Crystal & Symmetry & System & lab value & Functional & Remark & Result \\
\hline
ordered Hf$_2$Fe$_2$CuRhAl$_{0.5}$In$_{1.5}$ & Fmm2 & under biaxial strain of +1% in the (001) plane & - & HSE06 & - & DOS near E$_F$ (about ±0.4 eV) 0.260 states/eV per atom; spin polarisation of the electronic states near the Fermi level 9.88 % \\
Fe6 Mn3 Ni4 Pt2 & P$\bar{1}$ & - & - & PBEsol & doubtful & DOS near E$_F$ (about ±0.4 eV) 1.320 states/eV per atom; spin polarisation of the electronic states near the Fermi level -10.03 %; largest atomic spin magnetic moment 1.695 μ_B \\
Ag1 Ge1 Rh2 & P4/mmm & P4/mmm ordering, 33% unlike pairs & - & SCAN & - & DOS near E$_F$ (about ±0.4 eV) 0.459 states/eV per atom \\
Sc6As4TeS & C2/m & +2% uniaxial strain along [001], other dimensions held & - & HSEsol & - & DOS near E$_F$ (about ±0.4 eV) 0.290 states/eV per atom \\
Pt3 Sb2 Zn1 & Cmcm & at the lattice parameters of Pt$_3$BiSb$_2$ & - & r2SCAN & - & DOS near E$_F$ (about ±0.4 eV) 0.392 states/eV per atom \\
Ti5SSe9 & P3m1 & on the lattice of Hf5SSe9 & - & rVV10 & - & DOS near E$_F$ (about ±0.4 eV) 0.629 states/eV per atom \\
orthorhombic YNiO$_3$ perovskite & - & - & YNiO3 (monoclinic perovskite, P21/c): ordered moment 0.7 μB (for Ni, Ni4+ site of charge-disproportionated structure) & PBEsol & - & DOS near E$_F$ (about ±0.4 eV) 0.320 states/eV per atom; spin polarisation of the electronic states near the Fermi level -2.78 %; largest atomic spin magnetic moment 0.546 μ_B \\
Mn1 O4 & P2/m & ferromagnetic (100) planes stacked antiferromagnetically & - & LDA & - & DOS near E$_F$ (about ±0.4 eV) 0.683 states/eV per atom; largest atomic spin magnetic moment 0.849 μ_B \\
Fe1 Sn2 & Fddd & - & Fe1 Sn2 (I4/mcm): ordered moment 1.7 μB (for Fe, 5 K, magnetic structure in MAGNDATA) & HSE06 & - & DOS near E$_F$ (about ±0.4 eV) 0.332 states/eV per atom; spin polarisation of the electronic states near the Fermi level -1.75 %; largest atomic spin magnetic moment 2.969 μ_B \\
C7 Ge1 Hf2 Si6 & R3m & - & - & GFN1-xTB (tight binding) & - & DOS near E$_F$ (about ±0.4 eV) 0.274 states/eV per atom \\
ordered Ni$_3$In$_{0.5}$Al$_{0.25}$Ga$_{0.25}$ & I4/mmm & -2.4% biaxial (001) strain at constant perpendicular cell length & - & PBEsol & - & DOS near E$_F$ (about ±0.4 eV) 0.996 states/eV per atom; spin polarisation of the electronic states near the Fermi level -23.14 %; largest atomic spin magnetic moment 0.300 μ_B; strain energy 19.09 meV/atom; mean biaxial stress (tension positive) -11.17 GPa \\
Hf1 Pt4 Se7 Te3 & P3m1 & at the lattice parameters of HfSn$_4$Se$_7$Te$_3$ & - & rev-vdW-DF2 & - & DOS near E$_F$ (about ±0.4 eV) 0.313 states/eV per atom \\